First-principles data

crystal	space group	case	lab value	functional	V/N [Å³/atom]
orthorhombic Br1 Mn1 N1	Cmmm, No. 65	under an applied pressure of 6 GPa	-	revPBE	15.7
trigonal Ge7 Si1	P3m1, No. 156	-	-	r2SCAN	22.4
orthorhombic Ba1 N8 Si6	Imm2, No. 44	(100) plane strained biaxially by +1%	-	r2SCAN	12.1
Cu6Al5	C2/c	+1% biaxial strain in the (001) plane	-	PBEsol	14.4
orthorhombic Ni6 Pd1	Immm, No. 71	(010) plane strained biaxially by +1.6%	-	MEAM (force field)	11.7
Co2GaAl	P4/mmm	-1% biaxial strain in the (110) plane	-	PET-MAD-S 1.6 (machine-learned potential)	11.2
orthorhombic In7 N1 P6	Imm2, No. 44	-	-	GFN1-xTB (tight binding)	25.2
cubic Al1 Pt1 Zn1	F-43m, No. 216	-	-	MACE-MPA-0 (machine-learned potential)	17.5
PbGeCO	P3m1	-	-	optB88-vdW	17.0
Ga2PSb	R3m	at 2 GPa	-	PBEsol	23.5
orthorhombic Ba1 O6 Pb1 Zr2	Pmm2, No. 25	-	-	PBE	15.1
orthorhombic Ag1 In4	Ccce, No. 68	-	-	MACE-MPA-0 (machine-learned potential)	25.9
hexagonal Cr1 Nb3 S6	P6322, No. 182	magnetic moments reversed on every other (0001) plane	-	PBEsol	16.7
trigonal Mo2 Nb2 S7 Se1	P3m1, No. 156	-	-	PBE+D3(BJ)	18.2
orthorhombic Co1 Ge2 Ti1	Pmn21, No. 31	-	-	PET-OMat-S (machine-learned potential)	14.5
tetragonal Si1 Te1 Zr1	P4/nmm, No. 129	under uniaxial strain of -3% in the [110] direction	unstrained Si1 Te1 Zr1 (P4/nmm): volume 21.66 Å³/atom (295 K, diffraction)	LDA	20.5
GeSi2	P-3m1	-2.4% uniaxial strain along [1-100]	-	PET-MAD-S 1.6 (machine-learned potential)	20.7
trigonal Ba2 Bi2 Te5	P-3m1, No. 164	-	-	optB88-vdW	40.6
hexagonal C2 Nb1 Ta1	P-6m2, No. 187	under an applied pressure of 3 GPa	-	WC	11.0
cotunnite HfO2	Pnma	-	HfO2 (P21/c): volume 11.53 Å³/atom (diffraction)	PET-OMAD-S (machine-learned potential)	9.7
cubic Ca1 Cs1 H3	Pm-3m, No. 221	(111) plane strained biaxially by +1%	-	r2SCAN+D4	19.6
rhombohedral Al2 La1 Lu1 O6	R32, No. 155	(0001) plane strained biaxially by +1.2%	-	MACE-MPA-0 (machine-learned potential)	10.8
trigonal As3 Ga6 N2 Sb1	P3m1, No. 156	-	-	PBEsol+D3	19.6
tetragonal N2 Nb1 Zr1	P4/mmm, No. 123	under uniaxial strain of -2% in the [110] direction	-	PET-OMat-S (machine-learned potential)	11.4